First-principles data

[PBEsol] scandium sesquioxide (R-3c, no. 167): Hill shear modulus = 84.96 GPa, E_Hill = 221.4 GPa, elastic tensor component C11 = 326.8 GPa, elastic tensor component C12 = 161.4 GPa, elastic tensor component C13 = 119.2 GPa, elastic tensor component C33 = 254.8 GPa [observed: Sc2O3 (Ia-3): shear modulus 90.5 GPa (on a polycrystal), Young's modulus 225 GPa (ceramic)]
[HSE06] BaSr2Mg3O6 (C2): Hill shear modulus = 41.96 GPa, E_Hill = 108.9 GPa, BaMgO2–SrMgO2 mixing energy (P3121 endmembers as reference) = 3.709 meV atom⁻¹, Poisson's ratio νH in the Hill approximation = 0.298, polycrystalline longitudinal elastic wave velocity vl = 5.877 km s⁻¹, aggregate shear-wave velocity VS = 3.155 km s⁻¹
[PET-OMat-S+D3(BJ) (machine-learned potential)] MoW2S4Te2 (Cm, no. 8): Hill shear modulus = 34.60 GPa, E_Hill = 85.64 GPa, Poisson's ratio νH in the Hill approximation = 0.238
[MACE-MPA-0 (machine-learned potential)] ZnGePAs (Cc): Hill shear modulus = 31.34 GPa, E_Hill = 81.88 GPa, Poisson's ratio νH in the Hill approximation = 0.306, polycrystalline longitudinal elastic wave velocity vl = 4.926 km s⁻¹, aggregate shear-wave velocity VS = 2.603 km s⁻¹, Debye temperature ΘD from the average sound velocity = 309.7 K
[PBEsol] RhMnTiGe (F-43m, no. 216): Hill shear modulus = 108.4 GPa, E_Hill = 280.6 GPa, elastic tensor component C11 = 377.9 GPa, elastic tensor component C12 = 152.4 GPa, elastic tensor component C44 = 105.5 GPa
[SevenNet-0 (machine-learned potential)] GaZn2AgO4 (I-42m, no. 121): Hill shear modulus = 28.30 GPa, E_Hill = 78.59 GPa, elastic tensor component C11 = 149.6 GPa, elastic tensor component C12 = 114.8 GPa, elastic tensor component C13 = 105.4 GPa, elastic tensor component C33 = 123.5 GPa
[PET-MAD-S 1.6 (machine-learned potential)] NbTi2CN2 (I4/mmm, no. 139): Hill shear modulus = 160.8 GPa, E_Hill = 400.1 GPa, elastic tensor component C11 = 462.2 GPa, elastic tensor component C12 = 209.4 GPa, elastic tensor component C13 = 109.7 GPa, elastic tensor component C33 = 566.1 GPa
[r2SCAN] BaSrCa4P4 (C2/m): Hill shear modulus = 24.60 GPa, E_Hill = 61.96 GPa, BaCa2P2–SrCa2P2 mixing energy (P-3m1 endmembers as reference) = 5.835 meV atom⁻¹, Poisson's ratio νH in the Hill approximation = 0.260, polycrystalline longitudinal elastic wave velocity vl = 5.175 km s⁻¹, aggregate shear-wave velocity VS = 2.949 km s⁻¹
[MEAM (force field)] Cu5Pd4 (Immm, no. 71): Hill shear modulus = 48.18 GPa, E_Hill = 131.8 GPa, Poisson's ratio νH in the Hill approximation = 0.368, polycrystalline longitudinal elastic wave velocity vl = 4.630 km s⁻¹, aggregate shear-wave velocity VS = 2.114 km s⁻¹, Debye temperature ΘD from the average sound velocity = 303.9 K
[PET-OMat-S (machine-learned potential)] Cu4Hg2Si2S4TeSe3 (P1): Hill shear modulus = 24.60 GPa, E_Hill = 65.11 GPa, highest zone-center phonon frequency of the computed cell = 475.1 1/cm, Cu2HgSiS2Se2–Cu2HgSiS2Te2 mixing energy (C2 endmembers as reference) = 4.979 meV atom⁻¹, Poisson's ratio νH in the Hill approximation = 0.324, polycrystalline longitudinal elastic wave velocity vl = 4.071 km s⁻¹
[PET-MAD-S 1.6+D3(BJ) (machine-learned potential)] KNaCu2S2 (Imm2): Hill shear modulus = 29.52 GPa, E_Hill = 73.61 GPa, highest zone-center phonon frequency of the computed cell = 350.5 1/cm, KCuS–NaCuS mixing energy (P63/mmc endmembers as reference) = 27.56 meV atom⁻¹, Poisson's ratio νH in the Hill approximation = 0.247, polycrystalline longitudinal elastic wave velocity vl = 4.915 km s⁻¹
[PET-OMat-S (machine-learned potential)] Pd2Co3Fe2 (C2/m, no. 12): Hill shear modulus = 45.11 GPa, E_Hill = 123.2 GPa, highest zone-center phonon frequency of the computed cell = 236.0 1/cm, Poisson's ratio νH in the Hill approximation = 0.366, polycrystalline longitudinal elastic wave velocity vl = 4.742 km s⁻¹, aggregate shear-wave velocity VS = 2.181 km s⁻¹
[PET-MAD-S 1.6 (machine-learned potential)] Sn5Mg2 (P4/mbm, no. 127): Hill shear modulus = 14.27 GPa, E_Hill = 38.92 GPa, elastic tensor component C11 = 64.16 GPa, elastic tensor component C12 = 48.18 GPa, elastic tensor component C13 = 28.17 GPa, elastic tensor component C33 = 90.29 GPa
[MACE-MPA-0 (machine-learned potential)] IrV2WO8 (Imm2, no. 44) (remark: doubtful: it relaxed to a cell whose proportions differ from the given one's by over 8%): Hill shear modulus = 71.70 GPa, E_Hill = 190.0 GPa, Poisson's ratio νH in the Hill approximation = 0.325, polycrystalline longitudinal elastic wave velocity vl = 6.063 km s⁻¹, aggregate shear-wave velocity VS = 3.088 km s⁻¹, Debye temperature ΘD from the average sound velocity = 461.1 K
[PET-MAD-S 1.6 (machine-learned potential)] Nb4Ta5Zr (P4/mmm, no. 123): Hill shear modulus = 27.71 GPa, E_Hill = 77.06 GPa, elastic tensor component C11 = 140.2 GPa, elastic tensor component C12 = 99.86 GPa, elastic tensor component C13 = 105.6 GPa, elastic tensor component C33 = 157.0 GPa
[MACE-MPA-0 (machine-learned potential)] W3VNb4 (Cmmm, no. 65): Hill shear modulus = 71.56 GPa, E_Hill = 195.1 GPa, highest zone-center phonon frequency of the computed cell = 258.3 1/cm, V5W3–Nb5W3 mixing energy (Cmmm endmembers as reference) = 23.75 meV atom⁻¹, Poisson's ratio νH in the Hill approximation = 0.363, polycrystalline longitudinal elastic wave velocity vl = 5.256 km s⁻¹
[PBEsol] CoPTe (Pbca, no. 61): Hill shear modulus = 98.74 GPa, E_Hill = 238.5 GPa, highest zone-center phonon frequency of the computed cell = 424.5 1/cm, Poisson's ratio νH in the Hill approximation = 0.208, polycrystalline longitudinal elastic wave velocity vl = 6.022 km s⁻¹, aggregate shear-wave velocity VS = 3.658 km s⁻¹
[HSE06] antiperovskite Na3TeH: Hill shear modulus = 19.28 GPa, E_Hill = 46.23 GPa, elastic tensor component C11 = 49.77 GPa, elastic tensor component C12 = 13.49 GPa, elastic tensor component C44 = 20.08 GPa, Poisson's ratio νH in the Hill approximation = 0.199
[HSE06] Sr2RuH6 (Fm-3m): Hill shear modulus = 34.99 GPa, E_Hill = 85.92 GPa, elastic tensor component C11 = 110.1 GPa, elastic tensor component C12 = 23.88 GPa, elastic tensor component C44 = 30.42 GPa, Poisson's ratio νH in the Hill approximation = 0.228
[PET-OMat-S (machine-learned potential)] Ni2MoSi3 (R3m, no. 160): Hill shear modulus = 52.12 GPa, E_Hill = 141.2 GPa, elastic tensor component C11 = 218.9 GPa, elastic tensor component C12 = 129.3 GPa, elastic tensor component C13 = 128.4 GPa, elastic tensor component C33 = 254.5 GPa
[PET-OMat-S (machine-learned potential)] Ti3Hf4C3N4 (R3m, no. 160): Hill shear modulus = 164.5 GPa, E_Hill = 403.2 GPa, elastic tensor component C11 = 462.8 GPa, elastic tensor component C12 = 133.6 GPa, elastic tensor component C13 = 140.2 GPa, elastic tensor component C33 = 446.4 GPa
[rVV10] SiSbTe3 (R-3): Hill shear modulus = 13.90 GPa, E_Hill = 35.55 GPa, elastic tensor component C11 = 61.20 GPa, elastic tensor component C12 = 20.02 GPa, elastic tensor component C13 = 15.85 GPa
[MACE-MPA-0 (machine-learned potential)] Ti3FeMnO8 (Cm, no. 8) (remark: not the ground state): Hill shear modulus = 41.26 GPa, E_Hill = 112.3 GPa, highest zone-center phonon frequency of the computed cell = 643.4 1/cm, Poisson's ratio νH in the Hill approximation = 0.360, polycrystalline longitudinal elastic wave velocity vl = 6.708 km s⁻¹, aggregate shear-wave velocity VS = 3.133 km s⁻¹
[EAM (force field)] Cu3Ni3Ti2 (R32, no. 155): Hill shear modulus = 18.86 GPa, E_Hill = 53.42 GPa, elastic tensor component C11 = 133.5 GPa, elastic tensor component C12 = 99.53 GPa, elastic tensor component C13 = 80.77 GPa, elastic tensor component C33 = 167.5 GPa
[PET-MAD-S 1.6 (machine-learned potential)] SnZn3Ca4 (R-3m, no. 166): Hill shear modulus = 23.14 GPa, E_Hill = 56.93 GPa, elastic tensor component C11 = 74.76 GPa, elastic tensor component C12 = 21.01 GPa, elastic tensor component C13 = 14.52 GPa, elastic tensor component C33 = 67.51 GPa
[PET-OMat-S (machine-learned potential)] ordered Ba0.5Sr1.5VO4 (Amm2, no. 38): Hill shear modulus = 57.15 GPa, E_Hill = 145.7 GPa, highest zone-center phonon frequency of the computed cell = 806.1 1/cm, Sr2VO4–Ba2VO4 mixing energy (I4/mmm endmembers as reference) = 13.73 meV atom⁻¹, Poisson's ratio νH in the Hill approximation = 0.275, polycrystalline longitudinal elastic wave velocity vl = 5.947 km s⁻¹
[PET-OMat-S (machine-learned potential)] V5NbTa8 (Pm, no. 6): Hill shear modulus = 27.26 GPa, E_Hill = 77.76 GPa, highest zone-center phonon frequency of the computed cell = 211.0 1/cm, Ta4Nb3–Ta4V3 mixing energy (R-3m endmembers as reference) = 6.590 meV atom⁻¹, Poisson's ratio νH in the Hill approximation = 0.426, polycrystalline longitudinal elastic wave velocity vl = 4.070 km s⁻¹
[PET-MAD-S 1.6 (machine-learned potential)] RbLiH2Br3Cl (P1): Hill shear modulus = 5.83 GPa, E_Hill = 15.06 GPa, highest zone-center phonon frequency of the computed cell = 1416 1/cm, RbLiH2Cl4–RbLiH2Br4 mixing energy (I222 endmembers as reference) = -0.552 meV atom⁻¹, Poisson's ratio νH in the Hill approximation = 0.291, polycrystalline longitudinal elastic wave velocity vl = 2.615 km s⁻¹
[PET-OMAD-S (machine-learned potential)] Mo3Ti2Si4 (P21/c, no. 14): Hill shear modulus = 83.41 GPa, E_Hill = 217.4 GPa, Poisson's ratio νH in the Hill approximation = 0.303, polycrystalline longitudinal elastic wave velocity vl = 6.836 km s⁻¹, aggregate shear-wave velocity VS = 3.634 km s⁻¹, Debye temperature ΘD from the average sound velocity = 495.9 K
[MACE-MPA-0 (machine-learned potential)] CsLi3Ta2Nb2S12 (C2/m): Hill shear modulus = 30.36 GPa, E_Hill = 77.83 GPa, highest zone-center phonon frequency of the computed cell = 387.9 1/cm, Poisson's ratio νH in the Hill approximation = 0.282, polycrystalline longitudinal elastic wave velocity vl = 4.778 km s⁻¹, aggregate shear-wave velocity VS = 2.634 km s⁻¹
[PET-OMat-S (machine-learned potential)] ZrTaNi4Si4 (Cmmm): Hill shear modulus = 68.91 GPa, E_Hill = 183.5 GPa, highest zone-center phonon frequency of the computed cell = 523.0 1/cm, TaNi2Si2–ZrNi2Si2 mixing energy (I4/mmm endmembers as reference) = 5.312 meV atom⁻¹, Poisson's ratio νH in the Hill approximation = 0.331, polycrystalline longitudinal elastic wave velocity vl = 5.943 km s⁻¹
[PBEsol] ordered CsRbTe0.25Se0.75 (I4mm, no. 107): Hill shear modulus = 5.83 GPa, E_Hill = 15.35 GPa, highest zone-center phonon frequency of the computed cell = 100.9 1/cm, CsRbTe–CsRbSe mixing energy (P4/nmm endmembers as reference) = 4.596 meV atom⁻¹, Poisson's ratio νH in the Hill approximation = 0.316, polycrystalline longitudinal elastic wave velocity vl = 2.432 km s⁻¹